- Hf2WMoSi8 in #35, fixed Ta2WMoSi8 cell: PBEsol mean density of states in a window of roughly ±0.4 eV centred on EF 0.372 states/eV per atom
- HgS in I4/mmm: r2SCAN mean density of states in a window of roughly ±0.4 eV centred on EF 0.321 states/eV per atom
- HfVO4 in #109: r2SCAN mean density of states in a window of roughly ±0.4 eV centred on EF 0.249 states/eV per atom, spin polarization near EF 99.92 %, largest local spin magnetic moment μ_spin 1.042 Bohr magnetons
- Nb2WVO8 in #12, -0.8% (100) biaxial strain: revPBE (remark: not the ground state) mean density of states in a window of roughly ±0.4 eV centred on EF 0.527 states/eV per atom, spin polarization near EF 10.74 %, largest local spin magnetic moment μ_spin 1.791 Bohr magnetons
- In3Sb3P4As2 in #8: PBE mean density of states in a window of roughly ±0.4 eV centred on EF 0.215 states/eV per atom
- Fe6Co5Ni in #65, -0.5% (001) biaxial strain: PBEsol mean density of states in a window of roughly ±0.4 eV centred on EF 0.947 states/eV per atom, spin polarization near EF -66.01 %, largest local spin magnetic moment μ_spin 2.699 Bohr magnetons, total energy per atom referenced to zero strain 0.283 meV/atom, half-trace of the in-plane stress tensor (compression negative) -0.811 GPa
- SbB2As3 in P-3m1: PBE+D3 mean density of states in a window of roughly ±0.4 eV centred on EF 0.311 states/eV per atom
- WMo3Te8 in #6: LDA mean density of states in a window of roughly ±0.4 eV centred on EF 0.358 states/eV per atom
- K2Sr8Si3S5 in Fmm2, at 1.5 GPa: rSCAN (remark: doubtful: the average over energy may be far from the value at the Fermi level itself, and can even change the other way) mean density of states in a window of roughly ±0.4 eV centred on EF 0.461 states/eV per atom
- Zr3Mo3C4Si2 in #164: revPBE mean density of states in a window of roughly ±0.4 eV centred on EF 0.486 states/eV per atom
- W2SeO9 in #123, pressurized to 3 GPa: PW91 (remark: doubtful) mean density of states in a window of roughly ±0.4 eV centred on EF 0.294 states/eV per atom
- Ta3NbS8 in #25: optB88-vdW (remark: doubtful) mean density of states in a window of roughly ±0.4 eV centred on EF 0.629 states/eV per atom
- Si2GeSn in Cm, +1% biaxial strain in the (001) plane: PBE mean density of states in a window of roughly ±0.4 eV centred on EF 0.087 states/eV per atom, total energy per atom referenced to zero strain 2.291 meV/atom, half-trace of the in-plane stress tensor (compression negative) 1.457 GPa
- TaNbSi2C4 in #156, P3m1 atomic arrangement with 20% mixed pairs: r2SCAN mean density of states in a window of roughly ±0.4 eV centred on EF 0.257 states/eV per atom
- Zr3Si3C4Ge2 in #156: r2SCAN mean density of states in a window of roughly ±0.4 eV centred on EF 0.287 states/eV per atom
- VSn3S8 in #10, uniaxial [100] strain of -1.5%: LDA mean density of states in a window of roughly ±0.4 eV centred on EF 0.342 states/eV per atom, spin polarization near EF 39.11 %, largest local spin magnetic moment μ_spin 0.688 Bohr magnetons
- Zr4V4W3Re in C2/m: AM05 mean density of states in a window of roughly ±0.4 eV centred on EF 0.923 states/eV per atom
- Pt4SSe4Te3 in #6, shear strain of +3.6% between the [010] and [001] directions: PBE+D3(BJ) (remark: doubtful) mean density of states in a window of roughly ±0.4 eV centred on EF 0.311 states/eV per atom
- TaNbN2 in #6, uniaxial [100] strain of +2%: r2SCAN mean density of states in a window of roughly ±0.4 eV centred on EF 0.120 states/eV per atom, total energy per atom referenced to zero strain 6.014 meV/atom, axial stress under uniaxial loading (tensile positive) 8.580 GPa
- Ta4SSe7 in #156: PBE+D3(BJ) (remark: doubtful) mean density of states in a window of roughly ±0.4 eV centred on EF 0.638 states/eV per atom
- Re2SeTe3 in P21/m: optB88-vdW mean density of states in a window of roughly ±0.4 eV centred on EF 0.603 states/eV per atom
- TiMo2N3 in #187: SCAN mean density of states in a window of roughly ±0.4 eV centred on EF 0.425 states/eV per atom
- SbB5N6 in #155: PBEsol (remark: doubtful) mean density of states in a window of roughly ±0.4 eV centred on EF 0.355 states/eV per atom
- Sc5FeSb3 in #193: LDA mean density of states in a window of roughly ±0.4 eV centred on EF 0.955 states/eV per atom, spin polarization near EF -9.67 %, largest local spin magnetic moment μ_spin 1.246 Bohr magnetons
- Hf5TiN6 in #123, uniaxial [100] strain of -2%: AM05 mean density of states in a window of roughly ±0.4 eV centred on EF 0.322 states/eV per atom, total energy per atom referenced to zero strain 5.376 meV/atom, axial stress under uniaxial loading (tensile positive) -8.130 GPa
- HfTi2Nb3N6 in #12, uniaxial [001] strain of +1%: r2SCAN mean density of states in a window of roughly ±0.4 eV centred on EF 0.410 states/eV per atom
- CoNi3Si8 in #65: r2SCAN mean density of states in a window of roughly ±0.4 eV centred on EF 0.155 states/eV per atom
- Ba3Zr2S4Te3 in #107: PBE mean density of states in a window of roughly ±0.4 eV centred on EF 0.168 states/eV per atom
- Hf2ZrVO8 in #65, -3.6% (001) biaxial strain: PBEsol mean density of states in a window of roughly ±0.4 eV centred on EF 0.291 states/eV per atom, spin polarization near EF 96.45 %, largest local spin magnetic moment μ_spin 0.970 Bohr magnetons, total energy per atom referenced to zero strain 35.64 meV/atom, half-trace of the in-plane stress tensor (compression negative) -13.64 GPa
- hexagonal Laves phase TiFe2, uniaxial [11-20] strain of +3%: RPBE mean density of states in a window of roughly ±0.4 eV centred on EF 1.200 states/eV per atom, spin polarization near EF -9.28 %, largest local spin magnetic moment μ_spin 1.352 Bohr magnetons [experimental value: TiFe2 (P63/mmc): ordered moment = 1.4 μB (for Fe, the largest, on the 6h site, at 4 K)]
- HfNbC2 in Fd-3m: r2SCAN mean density of states in a window of roughly ±0.4 eV centred on EF 0.288 states/eV per atom
- potassium iron(II) fluoride in #123: LDA mean density of states in a window of roughly ±0.4 eV centred on EF 0.662 states/eV per atom, largest local spin magnetic moment μ_spin 3.557 Bohr magnetons [experimental value: KFeF3 (Pm-3m): ordered moment = 4.42 μB (for Fe)]